Relaxed structures from a DFT study of Mo on Zr's site in ZrSiO4 (I41/amd)

They can include metastable forms and reference structures, such as a clean host or a free molecule. Learned potentials proposed many of the starting structures, and made any amorphous part.

A periodic cell (MoO64Si16Zr15, charge -2, net moment 4 μB), relaxed in HSE06:
96
Lattice="6.6226 -6.6226 5.988 6.6226 6.6226 5.988 -6.6226 -6.6226 5.988" pbc="T T T"
O -1.225 -1.647 2.682
O 1.225 -1.647 2.682
Si 0 -1.649 3.742
Zr 3.318 1.668 3.743
O 3.328 -2.863 4.165
O 3.328 -0.438 4.164
O 0 -2.875 4.801
O 0 -0.426 4.804
Zr 0 -4.967 5.242
Si 3.308 -1.65 5.258
O -4.519 -4.961 5.654
O -2.095 -4.958 5.665
O 2.095 -4.958 5.664
O 4.52 -4.961 5.654
O 2.095 1.656 5.664
O 4.519 1.66 5.654
O 2.047 -1.65 6.28
O 4.455 -1.648 6.386
Si -3.314 -4.957 6.737
Si 3.315 -4.957 6.737
Zr 0 -1.65 6.74
Si 3.314 1.657 6.737
Zr 6.623 4.973 6.737
Mo 6.623 -1.643 6.753
O 6.623 -3.805 7.092
O 0.001 -3.743 7.133
O 6.623 0.51 7.09
O 0.001 -6.168 7.177
O 6.623 -6.216 7.188
O 6.623 2.919 7.195
O -3.314 -6.177 7.809
O 3.314 -6.177 7.809
O -3.311 -3.751 7.82
O 3.311 -3.751 7.82
O 3.306 0.452 7.822
O 3.318 2.878 7.807
Zr -3.304 -8.273 8.231
Zr 3.304 -8.273 8.232
Si 6.623 -4.959 8.214
Si 0 -4.94 8.233
Zr 3.341 -1.65 8.245
Si 6.623 1.66 8.218
O -1.224 -8.276 8.599
O 1.224 -8.276 8.599
O -1.214 -1.654 8.651
O 1.215 -1.654 8.651
O 5.286 -1.648 8.899
O 7.96 -1.648 8.899
O -1.234 -4.891 9.28
O 1.234 -4.891 9.28
O 5.409 -4.945 9.307
O 7.836 -4.945 9.307
O 5.409 1.644 9.309
O 7.837 1.644 9.31
Si 0 -8.273 9.691
Zr 3.306 -4.954 9.732
Si 0 -1.651 9.731
Zr 3.303 1.657 9.73
Zr 9.943 1.657 9.729
Si 6.623 -1.648 9.776
O 3.295 -9.486 10.153
O 3.295 -7.06 10.152
O 3.251 -2.882 10.182
O 9.996 -2.882 10.182
O 3.247 -0.417 10.181
O 9.999 -0.417 10.181
O 0 -9.609 10.569
O 0 -6.931 10.557
O 0 -2.863 10.814
O 0 -0.435 10.809
O 6.623 -2.872 10.865
O 6.623 -0.426 10.869
Zr 0.001 -11.549 11.217
Si 3.316 -8.272 11.246
Zr 0.001 -4.997 11.217
Zr 6.622 -4.954 11.227
Si 3.292 -1.649 11.23
Si 9.954 -1.649 11.23
O 2.104 -4.963 11.642
O 4.529 -4.967 11.652
O 4.577 -8.272 12.268
O 2.093 -1.648 12.325
O 4.517 -1.648 12.29
O 8.729 -1.648 12.29
O 11.153 -1.648 12.326
O 2.168 -8.27 12.374
Si 3.309 -4.966 12.725
Zr 6.623 -1.65 12.73
O 6.623 -6.184 13.127
O 6.623 -3.759 13.156
O 3.316 -6.171 13.81
O 3.305 -3.744 13.795
Zr 3.282 -8.272 14.232
Si 6.623 -4.982 14.22
O 5.391 -5.021 15.269
O 7.855 -5.021 15.269

A periodic cell (MoO64Si16Zr15, charge +2), relaxed in DD-RSH-CAM with forces of up to 0.22 eV/Å left:
96
Lattice="6.6226 -6.6226 5.988 6.6226 6.6226 5.988 -6.6226 -6.6226 5.988" pbc="T T T"
O -1.203 -1.657 2.656
O 1.203 -1.657 2.656
Si 0 -1.657 3.742
Zr 3.31 1.652 3.741
O 3.356 -2.867 4.173
O 3.356 -0.447 4.173
O 0 -2.86 4.827
O 0 -0.454 4.827
Zr 0.001 -4.976 5.235
Si 3.393 -1.657 5.234
O -4.534 -4.954 5.665
O -2.109 -4.966 5.653
O 2.11 -4.966 5.653
O 4.535 -4.955 5.665
O 4.535 1.641 5.665
O 2.109 1.653 5.652
O 2.214 -1.656 6.341
O 4.7 -1.656 6.281
Si -3.316 -4.963 6.736
Si 3.317 -4.963 6.736
Zr 0.001 -1.656 6.716
Mo 6.622 -1.656 6.737
Si 3.316 1.649 6.736
Zr 6.623 4.967 6.756
O 0 -6.178 7.142
O 6.623 -6.065 7.13
O 6.623 2.751 7.129
O 0 -3.751 7.153
O 6.623 -3.58 7.189
O 6.623 0.267 7.19
O -3.313 -6.17 7.818
O 3.314 -6.17 7.819
O -3.325 -3.745 7.807
O 3.325 -3.745 7.807
O 3.325 0.432 7.808
O 3.314 2.856 7.819
Zr -3.304 -8.279 8.237
Zr 3.304 -8.279 8.238
Si 0.001 -4.968 8.22
Si 6.623 -4.886 8.237
Si 6.623 1.574 8.238
Zr 3.271 -1.657 8.263
O 5.468 -1.657 8.533
O 7.778 -1.657 8.532
O -1.201 -1.657 8.645
O 1.202 -1.657 8.646
O -1.202 -8.279 8.693
O 1.203 -8.279 8.693
O -1.2 -4.977 9.311
O 1.201 -4.977 9.311
O 5.413 -4.923 9.298
O 7.833 -4.923 9.298
O 5.412 1.611 9.299
O 7.833 1.611 9.299
Zr 3.314 -4.97 9.729
Si 0 -1.657 9.729
Si 6.623 -1.657 9.698
Zr 3.312 1.658 9.731
Zr 9.932 1.657 9.731
Si 0 -8.279 9.761
O 3.321 -2.856 10.148
O 9.925 -2.856 10.149
O 3.322 -0.457 10.148
O 9.925 -0.457 10.149
O 3.267 -9.489 10.162
O 3.267 -7.069 10.162
O 0 -2.857 10.814
O 6.623 -2.859 10.766
O 0 -0.456 10.814
O 6.623 -0.454 10.766
O 0 -9.433 10.927
O 0 -7.125 10.928
Zr 0 -11.631 11.195
Si 3.23 -8.279 11.223
Zr 6.622 -4.961 11.222
Zr 0 -4.928 11.193
Si 3.313 -1.656 11.241
Si 9.933 -1.657 11.24
O 4.513 -4.97 11.641
O 2.088 -4.982 11.652
O 1.923 -8.279 12.27
O 4.409 -8.279 12.33
O 2.095 -1.656 12.306
O 4.522 -1.656 12.318
O 8.724 -1.657 12.318
O 11.151 -1.657 12.307
Si 3.306 -4.973 12.724
Zr 6.623 -1.656 12.724
O 6.623 -6.184 13.141
O 6.623 -3.757 13.129
O 3.297 -6.191 13.796
O 3.309 -3.766 13.807
Si 6.623 -4.967 14.207
Zr 3.352 -8.279 14.253
O 5.423 -4.958 15.299
O 7.822 -4.958 15.299

A periodic cell (MoO64Si16Zr15, charge +1, net moment 1 μB), relaxed in DD-RSH-CAM with forces of up to 0.10 eV/Å left:
96
Lattice="6.6226 -6.6226 5.988 6.6226 6.6226 5.988 -6.6226 -6.6226 5.988" pbc="T T T"
O -1.205 -1.654 2.66
O 1.205 -1.654 2.659
Si 0 -1.653 3.742
Zr 3.309 1.656 3.743
O 3.329 -2.862 4.168
O 3.328 -0.444 4.168
O 0 -2.858 4.826
O 0 -0.448 4.825
Zr 0 -4.966 5.233
Si 3.36 -1.653 5.239
O -4.522 -4.967 5.662
O -2.102 -4.967 5.657
O 2.102 -4.967 5.657
O 4.522 -4.967 5.662
O 2.103 1.659 5.657
O 4.522 1.659 5.662
O 2.157 -1.653 6.327
O 4.599 -1.653 6.304
Si -3.31 -4.967 6.736
Si 3.31 -4.967 6.736
Zr 0.001 -1.654 6.731
Mo 6.622 -1.653 6.738
Si 3.31 1.659 6.737
Zr 6.622 4.969 6.742
O 0 -6.182 7.148
O 6.623 -6.12 7.145
O 6.623 2.811 7.144
O 0 -3.757 7.164
O 6.623 -3.677 7.168
O 6.623 0.368 7.17
O -3.309 -6.174 7.815
O 3.31 -6.174 7.816
O -3.309 -3.755 7.81
O 3.309 -3.754 7.81
O 3.309 0.447 7.811
O 3.31 2.867 7.816
Zr -3.31 -8.276 8.24
Zr 3.31 -8.276 8.238
Si 0 -4.975 8.23
Si 6.623 -4.917 8.233
Zr 3.293 -1.654 8.228
Si 6.623 1.608 8.233
O 5.472 -1.656 8.523
O 7.773 -1.655 8.522
O -1.203 -8.276 8.702
O 1.204 -8.276 8.702
O -1.206 -1.653 8.65
O 1.207 -1.653 8.65
O -1.2 -4.99 9.32
O 1.2 -4.99 9.321
O 5.414 -4.948 9.305
O 7.832 -4.948 9.304
O 5.415 1.642 9.305
O 7.831 1.642 9.305
Zr 3.313 -4.966 9.729
Si 0 -1.653 9.73
Si 6.623 -1.654 9.688
Zr 3.314 1.66 9.73
Zr 9.932 1.659 9.731
Si 0 -8.276 9.772
O 3.336 -2.854 10.14
O 9.909 -2.854 10.14
O 3.337 -0.453 10.14
O 9.909 -0.453 10.14
O 3.294 -9.484 10.155
O 3.295 -7.068 10.156
O 0 -2.86 10.809
O 6.623 -2.857 10.759
O 0 -0.447 10.81
O 6.622 -0.45 10.757
O 0 -9.426 10.939
O 0 -7.126 10.939
Zr 0 -11.606 11.234
Si 3.263 -8.276 11.228
Zr 6.624 -4.963 11.22
Zr 0 -4.946 11.232
Si 3.322 -1.653 11.229
Si 9.924 -1.654 11.229
O 2.101 -4.963 11.65
O 4.52 -4.963 11.645
O 2.023 -8.276 12.293
O 4.466 -8.276 12.316
O 2.104 -1.654 12.297
O 4.529 -1.654 12.313
O 8.717 -1.653 12.312
O 11.142 -1.653 12.296
Si 3.313 -4.963 12.724
Zr 6.624 -1.653 12.724
O 6.623 -3.748 13.136
O 6.623 -6.172 13.151
O 3.314 -6.175 13.799
O 3.313 -3.756 13.804
Zr 3.33 -8.277 14.217
Si 6.623 -4.954 14.219
O 5.423 -4.94 15.309
O 7.823 -4.94 15.309

A periodic cell (MoO64Si16Zr15, net moment 2 μB), relaxed in DD-RSH-CAM:
96
Lattice="6.6226 -6.6226 5.988 6.6226 6.6226 5.988 -6.6226 -6.6226 5.988" pbc="T T T"
O -1.212 -1.654 2.669
O 1.213 -1.654 2.669
Si 0 -1.649 3.738
Zr 3.306 1.653 3.742
O 3.354 -2.861 4.171
O 3.338 -0.446 4.176
O 0 -2.849 4.83
O 0 -0.441 4.811
Zr 0.001 -4.955 5.245
Si 3.374 -1.655 5.253
O -4.509 -4.984 5.65
O -2.098 -4.964 5.664
O 2.098 -4.964 5.665
O 4.51 -4.983 5.651
O 2.105 1.654 5.657
O 4.523 1.663 5.661
O 2.15 -1.659 6.321
O 4.583 -1.655 6.343
Si -3.311 -4.97 6.734
Si 3.311 -4.97 6.735
Zr 0.001 -1.654 6.723
Si 3.314 1.656 6.737
Zr 6.622 4.991 6.73
Mo 6.622 -1.537 6.888
O -0.001 -6.167 7.145
O 6.622 -3.708 7.121
O 6.624 -6.15 7.165
O 0 -3.755 7.174
O 6.625 0.485 7.158
O 6.623 2.88 7.152
O -3.314 -6.175 7.817
O 3.314 -6.176 7.817
O -3.308 -3.761 7.812
O 3.308 -3.761 7.812
O 3.332 0.442 7.804
O 3.304 2.864 7.815
Zr -3.301 -8.276 8.24
Zr 3.302 -8.276 8.237
Si 0 -4.976 8.238
Si 6.623 -4.911 8.209
Zr 3.298 -1.658 8.227
Si 6.623 1.691 8.245
O -1.206 -1.656 8.644
O 1.206 -1.657 8.644
O 5.446 -1.632 8.63
O 7.8 -1.636 8.63
O -1.203 -8.241 8.65
O 1.203 -8.237 8.65
O -1.203 -5.001 9.321
O 1.203 -5.002 9.321
O 5.418 -4.932 9.301
O 7.828 -4.931 9.3
O 5.414 1.676 9.315
O 7.832 1.678 9.315
Si 0 -8.34 9.743
Zr 3.317 -4.97 9.728
Si 0 -1.667 9.728
Zr 3.298 1.653 9.73
Zr 9.948 1.653 9.732
Si 6.623 -1.643 9.752
O 3.32 -2.863 10.145
O 9.927 -2.863 10.144
O 3.331 -0.456 10.142
O 9.914 -0.456 10.141
O 3.268 -9.482 10.159
O 3.287 -7.069 10.164
O 0.004 -9.673 10.59
O 0.001 -2.884 10.793
O 6.62 -2.854 10.809
O 0 -0.471 10.814
O 6.624 -0.433 10.807
O -0.001 -7.207 10.923
Zr 0 -11.575 11.216
Si 3.25 -8.277 11.241
Zr 0 -4.978 11.228
Zr 6.624 -4.964 11.218
Si 3.315 -1.657 11.227
Si 9.931 -1.657 11.227
O 2.101 -4.96 11.648
O 4.518 -4.968 11.645
O 2.04 -8.275 12.331
O 4.474 -8.282 12.309
O 2.106 -1.655 12.3
O 4.523 -1.657 12.304
O 8.722 -1.659 12.303
O 11.14 -1.654 12.299
Si 3.31 -4.966 12.724
Zr 6.624 -1.65 12.747
O 6.622 -6.187 13.111
O 6.624 -3.765 13.158
O 3.291 -6.18 13.793
O 3.319 -3.759 13.802
Zr 3.325 -8.281 14.216
Si 6.623 -4.997 14.213
O 5.398 -5.05 15.263
O 7.848 -5.053 15.263

A periodic cell (MoO64Si16Zr15, charge -1, net moment 3 μB), relaxed in DD-RSH-CAM:
96
Lattice="6.6226 -6.6226 5.988 6.6226 6.6226 5.988 -6.6226 -6.6226 5.988" pbc="T T T"
O -1.213 -1.649 2.665
O 1.214 -1.649 2.666
Si 0 -1.65 3.731
Zr 3.319 1.663 3.741
O 3.318 -2.856 4.159
O 3.318 -0.443 4.158
O 0 -2.857 4.809
O 0 -0.443 4.809
Zr 0 -4.95 5.245
Si 3.332 -1.649 5.246
O -4.514 -4.963 5.652
O -2.101 -4.956 5.664
O 2.102 -4.956 5.663
O 4.514 -4.963 5.651
O 2.102 1.657 5.663
O 4.515 1.663 5.651
O 2.093 -1.65 6.301
O 4.504 -1.649 6.34
Si -3.315 -4.959 6.733
Si 3.315 -4.958 6.733
Zr 0 -1.649 6.725
Si 3.315 1.66 6.733
Zr 6.623 4.973 6.72
O 0 -3.744 7.14
Mo 6.623 -1.649 7.082
O 0.001 -6.155 7.167
O 6.623 -6.182 7.17
O 6.623 -3.765 7.157
O 6.623 0.466 7.157
O 6.623 2.884 7.171
O -3.314 -6.167 7.809
O 3.314 -6.167 7.809
O -3.318 -3.753 7.811
O 3.318 -3.753 7.811
O 3.318 0.454 7.81
O 3.315 2.869 7.808
Zr -3.304 -8.272 8.23
Zr 3.304 -8.273 8.232
Si 6.623 -4.965 8.232
Si 0 -4.942 8.233
Zr 3.3 -1.649 8.213
Si 6.623 1.667 8.232
O -1.21 -8.273 8.618
O 1.21 -8.273 8.618
O -1.205 -1.65 8.645
O 1.206 -1.65 8.645
O 5.386 -1.649 8.764
O 7.86 -1.649 8.764
O 5.416 -4.957 9.317
O 7.83 -4.957 9.317
O -1.222 -4.913 9.286
O 1.222 -4.913 9.285
O 5.416 1.657 9.316
O 7.83 1.657 9.317
Si 0 -8.272 9.723
Zr 3.304 -4.96 9.73
Si 0 -1.649 9.732
Zr 3.304 1.661 9.728
Zr 9.942 1.661 9.727
Si 6.623 -1.649 9.813
O 3.305 -9.479 10.147
O 3.305 -7.065 10.146
O 3.301 -2.861 10.15
O 9.945 -2.861 10.15
O 3.301 -0.438 10.15
O 9.945 -0.438 10.15
O 0 -9.574 10.639
O 0 -6.968 10.635
O 0 -2.86 10.804
O 0 -0.439 10.804
O 6.623 -2.868 10.856
O 6.623 -0.431 10.857
Zr 0 -11.523 11.215
Si 3.292 -8.272 11.234
Zr 0.001 -5.022 11.217
Zr 6.623 -4.971 11.235
Si 3.306 -1.65 11.221
Si 9.94 -1.65 11.221
O 2.108 -4.96 11.64
O 4.522 -4.966 11.652
O 2.119 -8.272 12.328
O 4.53 -8.272 12.288
O 2.105 -1.649 12.303
O 4.517 -1.649 12.293
O 8.729 -1.649 12.293
O 11.141 -1.649 12.304
Si 3.308 -4.963 12.721
Zr 6.623 -1.65 12.762
O 6.623 -6.179 13.13
O 6.623 -3.767 13.154
O 3.305 -6.169 13.798
O 3.308 -3.753 13.796
Zr 3.323 -8.272 14.2
Si 6.623 -4.98 14.221
O 5.401 -5.006 15.274
O 7.845 -5.006 15.274

A periodic cell (MoO64Si16Zr15, charge -2), relaxed in DD-RSH-CAM with forces of up to 0.17 eV/Å left:
96
Lattice="6.6226 -6.6226 5.988 6.6226 6.6226 5.988 -6.6226 -6.6226 5.988" pbc="T T T"
O -1.221 -1.662 2.686
O 1.222 -1.662 2.687
Si 0 -1.664 3.742
Zr 3.326 1.671 3.74
O 3.31 -2.857 4.168
O 3.326 -0.443 4.157
O 0 -2.878 4.804
O 0 -0.454 4.819
Zr -0.001 -4.97 5.237
Si 3.317 -1.645 5.252
O 4.509 -4.976 5.65
O 4.502 1.682 5.645
O -4.509 -4.975 5.651
O -2.1 -4.956 5.666
O 2.1 -4.956 5.665
O 2.097 1.659 5.671
O 2.069 -1.644 6.288
O 4.469 -1.634 6.357
Si -3.314 -4.96 6.736
Si 3.315 -4.96 6.735
Zr -0.001 -1.654 6.743
Si 3.312 1.666 6.735
Zr 6.624 4.944 6.719
Mo 6.623 -1.811 6.924
O 6.622 -3.938 7.127
O 0.001 -3.751 7.122
O 6.623 0.513 7.073
O 6.623 -6.289 7.204
O 0.001 -6.164 7.185
O 6.623 2.913 7.205
O -3.307 -6.173 7.806
O 3.307 -6.172 7.806
O -3.334 -3.756 7.81
O 3.335 -3.757 7.811
O 3.297 0.47 7.821
O 3.322 2.876 7.808
Zr -3.302 -8.275 8.237
Zr 3.302 -8.275 8.24
Si 6.623 -5.062 8.248
Si 0 -4.932 8.235
Zr 3.353 -1.644 8.213
Si 6.623 1.64 8.206
O -1.21 -8.323 8.624
O 1.211 -8.323 8.624
O -1.212 -1.649 8.651
O 1.212 -1.649 8.65
O 5.36 -1.621 8.776
O 7.886 -1.621 8.776
O 5.415 -5.011 9.329
O 7.83 -5.01 9.329
O -1.24 -4.847 9.261
O 1.24 -4.847 9.26
O 5.419 1.637 9.306
O 7.827 1.637 9.307
Si 0 -8.234 9.727
Zr 3.296 -4.952 9.731
Si 0 -1.636 9.728
Zr 3.311 1.661 9.731
Zr 9.935 1.661 9.727
Si 6.623 -1.655 9.765
O 3.297 -7.065 10.145
O 3.313 -9.48 10.156
O 3.309 -2.861 10.159
O 9.937 -2.86 10.16
O 3.284 -0.425 10.168
O 9.962 -0.426 10.168
O 0 -6.832 10.449
O 0 -9.423 10.806
O 6.623 -2.876 10.829
O 0 -2.842 10.811
O 0 -0.415 10.79
O 6.623 -0.451 10.856
Si 3.307 -8.268 11.239
Zr 0.001 -5.007 11.233
Zr 6.623 -4.97 11.237
Si 3.308 -1.646 11.224
Si 9.938 -1.646 11.224
Zr 0.001 -11.52 11.251
O 2.121 -4.941 11.634
O 4.527 -4.964 11.66
O 2.154 -8.257 12.344
O 4.554 -8.266 12.275
O 2.11 -1.656 12.309
O 11.136 -1.655 12.31
O 4.519 -1.646 12.295
O 8.727 -1.646 12.295
Si 3.312 -4.957 12.724
Zr 6.622 -1.657 12.746
O 6.623 -3.763 13.138
O 6.623 -6.169 13.158
O 3.326 -6.153 13.809
O 3.302 -3.746 13.796
Zr 3.27 -8.268 14.198
Si 6.623 -4.954 14.228
O 5.408 -4.936 15.291
O 7.838 -4.936 15.291

A periodic cell (MoO64Si16Zr15, charge -2, net moment 4 μB), relaxed in DD-RSH-CAM with forces of up to 0.14 eV/Å left:
96
Lattice="6.6226 -6.6226 5.988 6.6226 6.6226 5.988 -6.6226 -6.6226 5.988" pbc="T T T"
O -1.217 -1.648 2.682
O 1.218 -1.648 2.681
Si 0 -1.649 3.742
Zr 3.317 1.669 3.745
O 3.321 -2.856 4.163
O 3.32 -0.444 4.163
O 0 -2.867 4.801
O 0 -0.432 4.802
Zr 0.001 -4.967 5.243
Si 3.294 -1.65 5.256
O -4.511 -4.961 5.653
O -2.102 -4.957 5.665
O 2.102 -4.957 5.666
O 4.512 -4.961 5.654
O 2.101 1.656 5.665
O 4.511 1.66 5.654
O 2.042 -1.65 6.277
O 4.431 -1.648 6.383
Si -3.314 -4.957 6.737
Si 3.314 -4.957 6.737
Zr 0.002 -1.649 6.742
Si 3.313 1.658 6.737
Zr 6.622 4.973 6.734
Mo 6.623 -1.646 6.759
O 6.623 -3.825 7.093
O 0 -3.749 7.137
O 6.623 0.528 7.095
O 0 -6.157 7.176
O 6.623 -6.218 7.192
O 6.623 2.92 7.196
O -3.315 -6.169 7.808
O 3.315 -6.17 7.808
O -3.309 -3.76 7.82
O 3.309 -3.759 7.82
O 3.307 0.461 7.822
O 3.317 2.871 7.807
Zr -3.305 -8.273 8.232
Zr 3.305 -8.273 8.228
Si 6.623 -4.969 8.217
Si 0 -4.94 8.234
Zr 3.348 -1.65 8.242
Si 6.623 1.67 8.22
O -1.216 -8.274 8.594
O 1.217 -8.274 8.595
O -1.208 -1.652 8.653
O 1.209 -1.652 8.654
O 5.296 -1.649 8.902
O 7.949 -1.649 8.902
O 5.417 -4.95 9.308
O 7.83 -4.95 9.307
O -1.227 -4.899 9.281
O 1.227 -4.899 9.282
O 5.416 1.652 9.311
O 7.83 1.652 9.31
Si 0 -8.273 9.685
Zr 3.306 -4.954 9.729
Si 0 -1.651 9.731
Zr 3.303 1.657 9.728
Zr 9.942 1.657 9.732
Si 6.623 -1.648 9.786
O 3.303 -9.477 10.151
O 3.303 -7.068 10.151
O 3.255 -2.874 10.18
O 9.991 -2.874 10.18
O 3.254 -0.425 10.18
O 9.992 -0.424 10.18
O 0 -9.602 10.563
O 0 -6.942 10.556
O 0.001 -2.857 10.811
O 0.001 -0.442 10.807
O 6.622 -2.865 10.872
O 6.622 -0.432 10.874
Zr -0.001 -11.543 11.217
Si 3.33 -8.272 11.244
Zr -0.001 -5.005 11.218
Zr 6.624 -4.953 11.228
Si 3.293 -1.649 11.229
Si 9.953 -1.649 11.228
O 2.113 -4.963 11.64
O 4.522 -4.967 11.652
O 4.581 -8.272 12.266
O 2.101 -1.648 12.323
O 4.507 -1.648 12.292
O 8.738 -1.648 12.29
O 11.145 -1.648 12.322
O 2.193 -8.271 12.372
Si 3.31 -4.965 12.724
Zr 6.624 -1.65 12.729
O 6.623 -6.175 13.127
O 6.623 -3.767 13.157
O 3.316 -6.161 13.81
O 3.306 -3.752 13.795
Zr 3.274 -8.273 14.234
Si 6.623 -4.981 14.22
O 5.398 -5.018 15.269
O 7.847 -5.018 15.27

A periodic cell (MoO64Si16Zr15, net moment 2 μB), relaxed in HSE06:
96
Lattice="6.6226 -6.6226 5.988 6.6226 6.6226 5.988 -6.6226 -6.6226 5.988" pbc="T T T"
O -1.221 -1.658 2.668
O 1.221 -1.658 2.669
Si 0 -1.663 3.736
Zr 3.323 1.659 3.741
O 3.336 -2.873 4.177
O 3.356 -0.442 4.172
O 0 -2.879 4.81
O 0 -0.455 4.829
Zr 0 -4.971 5.23
Si 3.374 -1.656 5.254
O 4.518 1.674 5.65
O -4.528 -4.977 5.658
O -2.096 -4.966 5.657
O 2.097 -4.966 5.657
O 4.529 -4.977 5.658
O 2.092 1.652 5.664
O 2.14 -1.651 6.32
O 4.592 -1.655 6.344
Si -3.313 -4.968 6.736
Si 3.313 -4.968 6.736
Zr 0 -1.658 6.722
Si 3.312 1.659 6.735
Zr 6.623 4.945 6.731
Mo 6.623 -1.769 6.885
O 0 -3.741 7.123
O 6.622 0.389 7.108
O 0.002 -6.178 7.173
O 6.623 -6.2 7.151
O 6.624 -3.791 7.154
O 6.623 2.844 7.168
O -3.303 -6.183 7.814
O 3.303 -6.183 7.815
O -3.335 -3.746 7.804
O 3.335 -3.745 7.804
O 3.308 0.443 7.813
O 3.317 2.872 7.817
Zr -3.301 -8.279 8.24
Zr 3.302 -8.279 8.24
Si 6.623 -5.002 8.243
Si 0 -4.938 8.226
Zr 3.3 -1.655 8.23
Si 6.623 1.593 8.206
O -1.213 -1.656 8.643
O 1.214 -1.656 8.643
O 5.436 -1.672 8.633
O 7.81 -1.667 8.633
O -1.211 -8.327 8.653
O 1.212 -8.332 8.653
O 5.406 -4.988 9.315
O 7.84 -4.99 9.315
O -1.233 -4.876 9.275
O 1.234 -4.874 9.275
O 5.411 1.618 9.299
O 7.835 1.617 9.299
Si 0.001 -8.227 9.744
Zr 3.3 -4.964 9.73
Si 0 -1.644 9.727
Zr 3.317 1.659 9.73
Zr 9.928 1.659 9.729
Si 6.623 -1.666 9.753
O 3.335 -2.862 10.143
O 9.91 -2.862 10.143
O 3.32 -0.441 10.145
O 9.928 -0.441 10.145
O 3.289 -9.495 10.165
O 3.266 -7.065 10.16
O 0.004 -6.884 10.59
O 6.625 -2.884 10.808
O 0 -2.846 10.816
O 0 -0.419 10.793
O 6.621 -0.45 10.813
O -0.002 -9.366 10.924
Zr 0.001 -11.577 11.229
Si 3.249 -8.278 11.241
Zr 0.001 -4.972 11.212
Zr 6.622 -4.979 11.232
Si 3.316 -1.653 11.228
Si 9.93 -1.653 11.228
O 2.105 -4.948 11.638
O 4.531 -4.97 11.652
O 2.031 -8.279 12.332
O 4.483 -8.273 12.308
O 2.098 -1.656 12.301
O 4.531 -1.654 12.306
O 8.715 -1.652 12.306
O 11.147 -1.656 12.301
Si 3.311 -4.963 12.723
Zr 6.623 -1.662 12.749
O 6.622 -3.761 13.13
O 6.623 -6.189 13.161
O 3.315 -6.18 13.8
O 3.306 -3.751 13.806
Zr 3.324 -8.277 14.217
Si 6.623 -4.959 14.224
O 5.412 -4.931 15.308
O 7.833 -4.931 15.308
